Calculated properties

tetragonal TaRuBa2O6 (space group P4/mmm, #123), +2% biaxial strain parallel to (001); PBE; total magnetic moment per atom 0.12 μB per atom
tetragonal SnMgO2 (space group P4mm, #99); r²SCAN+D3(BJ); hole effective mass mh* harmonically averaged over directions 1.616 m_e
C15 NbCo2 (space group Fd-3m); PBE; mean atomic volume 12.6 Å³/atom [measured: volume 12.95 Å³/atom (diffraction)]
cubic HoKCs2Cl6 (space group Fm-3m, #225); LDA; maximum atom-resolved spin moment 3.809 μB
Ga3Se2S, sheet; LDA (remark: doubtful); hole effective mass mh* harmonically averaged over directions 3.890 m_e
monoclinic SnGe5N8 (space group Pm, #6), -1.2% biaxial strain parallel to (001); r2SCAN; largest Sn–ligand distance in the first coordination shell 2.024 Å; strain component in the direction normal to (001) 0.902 %
HfTi4C2N3 (space group R3m), -0.5% biaxial strain in the (0001) plane; GFN1-xTB (tight binding); mean atomic volume 9.7 Å³/atom
monoclinic LiInP2O6 (space group C2, #5); PBE+D3(BJ); ΔHf -1.88 eV per atom
orthorhombic WTaCN (space group Pmm2, #25); rVV10; N(E) within ~0.2 eV of EF 0.122 states/eV per atom
hexagonal TlNaO (space group P6_3mc, #186), +1% biaxial strain parallel to (0001); PET-OMat-S (machine-learned potential); E_strain 1.013 meV/atom; half-trace of the in-plane stress tensor (compression negative) 0.747 GPa
α-cristobalite-like CO2, -1.2% biaxial strain parallel to (001); HSE06@PBE; calculated electronic band gap 9.05 eV
tetragonal HgPbS2 (space group P-4m2, #115); PBEsol (remark: doubtful); mean electronic dielectric constant ε∞ 8.521; mean long-wavelength refractive index 2.919
cubic Ti4LiRbO8 (space group F-43m, #216); PBE; mean atomic volume 12.5 Å³/atom
Li2CuAs (space group Fm-3m); PBE+D4; lowest ω_opt(Γ) (< 0 if imaginary) 76.04 cm-1
monoclinic IrTi3Si4 (space group Pm, #6), +0.5% biaxial strain parallel to (001); PBE; calculated electronic band gap 0.00 eV
Fe6Co2PtNi3 (space group Pm), +2.4% biaxial strain in the (001) plane, other dimensions held; EAM (force field); E_strain 12.36 meV/atom; half-trace of the in-plane stress tensor (compression negative) 6.745 GPa
trigonal MoHfS3Te (space group P3m1, #156); PBE+D3(BJ); density 6.765 g cm⁻³; mean distance to the closest neighbouring atom 2.534 Å; a-axis length 3.328 Å; lattice parameter c 12.75 Å; average distance from the Hf site to its 3 nearest neighbors 2.473 Å
VReS3Te (space group P3m1); LDA; N(E) within ~0.2 eV of EF 0.888 states/eV per atom; DOS spin polarization near EF -13.75 %; maximum atom-resolved spin moment 0.328 μB
tetragonal Al2NiRu (space group P4/mmm, #123), uniaxially strained by +1.6% along [001], zero transverse strain; PW91; N(E) within ~0.2 eV of EF 0.372 states/eV per atom; average vF 5.122 10⁵ m/s; E_strain 3.292 meV/atom; uniaxial stress (+ tensile, − compressive) 4.754 GPa
tetragonal RbCsCl2 (space group P4/mmm, #123), +1% biaxial strain parallel to (001); RPBE (remark: doubtful); hole effective mass mh* harmonically averaged over directions 1.800 m_e
face-centered cubic Co; PBEsol; c12 195.8 GPa; c44 162.9 GPa; maximum atom-resolved spin moment 1.631 μB [measured: C12 160 GPa (298 K), C44 92 GPa (298 K); Co (cubic close-packed (fcc), nanocrystalline, Fm-3m): ordered moment 1.8 μB (film, 21.6 nm, for Co, 300 K, SQUID magnetometry)]
Mg2SSe (space group P4/mmm), -0.75% uniaxial strain along [110]; PBEsol (remark: without LO-TO splitting); highest Γ-point phonon frequency 262 cm-1
Ti2W2VN5 (space group I4mm); PBEsol; density 10.25 g cm⁻³; mean distance to the closest neighbouring atom 2.075 Å; a-axis length 2.981 Å; lattice parameter c 21.32 Å; average distance from the W site to its 6 nearest neighbors 2.133 Å
cubic AlP; PBE; VRH Poisson's ratio 0.259; estimated Vickers hardness (empirical correlation) 7.132 GPa; longitudinal wave velocity of the polycrystalline aggregate 7.940 km/s; polycrystalline transverse sound velocity 4.527 km/s; ΘD (elastic) 544.0 K [measured: Vickers hardness 9.4 GPa (zincblende), Debye temperature 687 K (300 K)]